Simulation summary

ordered Sn$_{0.3}$Ge$_{0.1}$Si$_{0.6}$ [R3m, no. 160] ([0001]–[11$\bar{2}$0] shear strain: +1.12%) was studied in HSE06 hybrid DFT, where its computed direct band gap equals 0.428 eV.
Within MACE-MPA-0 (machine-learned potential), Ge$_{3}$Se$_{2}$Te [P2$_{1}$/m, no. 11] (remark: doubtful: the cell's symmetry or starting geometry may have kept it from a lower structure) is found to have a frequency of the lowest Γ-point optical mode (negative values denote imaginary frequencies) of -55.49 cm^-1.
Within PBEsol+D3(BJ), ordered CdSe$_{0.2}$Te$_{0.8}$ [Imm2, no. 44] is found to have an effective mass of electrons of 0.06 m₀.
the Ni-Cu-Sn compound Ni$_{2}$CuSn [I4/mmm, no. 139] was studied in r2SCAN meta-GGA (remark: doubtful: two programs disagree under PBEsol), where its lattice constant c equals 6.868 Å.
Within HSE06 hybrid DFT, Mg$_{2}$CdRbCsO$_{4}$ [Cm, no. 8] is found to have a computed energy gap of 3.04 eV.
Al8PAs6Sb [R3m] was studied in GFN1-xTB (tight binding), where its mean atomic volume equals 22.0 Å3/atom.
Within HSE06 hybrid DFT, ordered Mg$_{0.25}$Zn$_{0.75}$O [P$\bar{4}$3m, no. 215] is found to have a heat of formation of -1.82 eV per atom.
BeCN$_{2}$ [I$\bar{4}$m2, no. 119] (uniaxial strain ε = -1% along [001]) was studied in DFT (PBEsol) (remark: without LO-TO splitting), where its highest optical phonon frequency at Γ equals 2165 cm^-1.
Within r2SCAN meta-GGA, Mn$_{3}$MgOTe$_{3}$ [C2, no. 5] is found to have a magnetization M of 0.00 Bohr magnetons per atom.
RbTlI2O6 [Pm] was studied in MS0, where its computed direct band gap equals 2.778 eV.
Ga3AlP2Sb2 [R3m] (+2.4% uniaxial strain along [11-20], other dimensions held) was studied in PET-OMAD-S (machine-learned potential) (remark: without LO-TO splitting), where its highest optical phonon frequency at Γ equals 406 cm^-1.
Within r2SCAN meta-GGA, Ag$_{3}$In$_{2}$GaO$_{6}$ (silver indium gallium oxide) [C2/m, no. 12] is found to have a B$_{0}$ of 136 GPa.
Within DD-RSH-CAM, bismuthinite (Bi$_{2}$S$_{3}$) ([010]–[100] shear strain: +3.6%) is found to have a computed energy gap of 2.12 eV. Measurements on unstrained Bi2S3 (Pnma) find a band gap of 1.3 eV (298 K).
MgLa2Y [P4mm] (-0.8% biaxial strain in the (001) plane) was studied in DFT (PBEsol) (remark: without LO-TO splitting), where its highest optical phonon frequency at Γ equals 206 cm^-1.
Within MGGAC, BiInSe3 [R3m] (at 3 GPa) is found to have a computed direct band gap of 1.289 eV.
B2PSb [R3m] (+3% biaxial strain in the (0001) plane) was studied in PET-OMat-S (machine-learned potential), where its mean atomic volume equals 15.8 Å3/atom.
the Ca-Y-Pt-In compound CaYPt$_{4}$In$_{2}$ [P$\bar{6}$m2, no. 187] was studied in PET-OMat-S (machine-learned potential), where its Hill shear modulus equals 32.75 GPa, its Young's modulus E in the Hill approximation equals 88.09 GPa, its elastic stiffness c11 equals 157.2 GPa, its elastic stiffness c12 equals 98.14 GPa, its elastic stiffness c13 equals 59.04 GPa and its elastic stiffness c33 equals 124.2 GPa.
Within HSE06 hybrid DFT, 3C-SiC [F$\bar{4}$3m, no. 216] (biaxial ε$_{∥}$ = -0.5%, (111) plane) is found to have a computed energy gap of 2.29 eV. In experiments on unstrained SiC (β (cubic, diamond-type), F-43m), the band gap is 2.2 eV.
Within r2SCAN-L, the Ru-Ga compound RuGa$_{2}$ [Fddd, no. 70] (biaxial ε$_{∥}$ = +2%, (100) plane) is found to have a total energy per atom referenced to zero strain of 9.067 meV/atom and a direction-averaged in-plane stress σ$_{ip}$ (positive for tension) of 6.023 GPa.
Within HISS, layered NbLiO$_{2}$ (biaxial ε$_{∥}$ = -1%, (10$\bar{1}$0) plane) (remark: without LO-TO splitting) is found to have a highest optical phonon frequency at Γ of 767 cm^-1.
Within r2SCAN meta-GGA, Li$_{2}$KAsBr$_{6}$ [R$\bar{3}$, no. 148] is found to have an effective mass of electrons of 1.03 m₀.
Within PET-OMAD-S (machine-learned potential), Li5NI2 [Immm] is found to have a mean atomic volume of 19.7 Å3/atom.
W$_{3}$V$_{2}$CN$_{4}$ [P3m1, no. 156] was studied in DFT (PBEsol), where its elastic stiffness c33 equals 873.5 GPa, its elastic stiffness c44 equals 205.1 GPa, its ν$_{H}$ equals 0.234, its aggregate compressional wave velocity V$_{P}$ equals 7.497 km/s, its v$_{t}$ (polycrystal) equals 4.417 km/s and its Debye temperature Θ$_{D}$ from the average sound velocity equals 688.6 K.
the La-Ag-Cu compound La$_{2}$AgCu [Amm2, no. 38] was studied in MACE-MPA-0 (machine-learned potential), where its mean atomic volume equals 27.1 Å3/atom.
KTlBa$_{2}$Br$_{6}$ (potassium thallium barium bromide) [R3, no. 146] (in the KTlPb$_{2}$Br$_{6}$ lattice) was studied in B3PW91, where its computed energy gap equals 5.56 eV.
Within rSCAN, PbGe$_{5}$ (lead germanide) [Imm2, no. 44] is found to have a heat of formation of 0.12 eV per atom.
KBaBiI$_{6}$ (potassium barium bismuth iodide) [P312, no. 149] was studied in r2SCAN meta-GGA, where its heat of formation equals -1.44 eV per atom.
the Ca-Cu-In compound CaCuIn$_{2}$ [Cmcm, no. 63] (at 0.5 gigapascals) was studied in HISS, where its mean atomic volume equals 22.2 Å3/atom. When CaCuIn2 (Cmcm) at ambient pressure is measured, the volume is 22.09 Å³/atom (diffraction).
Within SevenNet-0 (machine-learned potential), AlB2P3 [P3m1] is found to have a heat of formation of -0.26 eV per atom.
Pd3Pt5In4 [P-1] was studied in DFT (PBEsol), where its heat of formation equals -0.47 eV per atom.
Within DFT (PBEsol), BaSr$_{2}$NiO$_{4}$ (barium strontium nickel oxide) [C2/c, no. 15] is found to have a computed energy gap of 0.56 eV.
Within HSE06 hybrid DFT, SrCaMg4Al2Sn2 [Amm2] is found to have a mean atomic volume of 26.0 Å3/atom.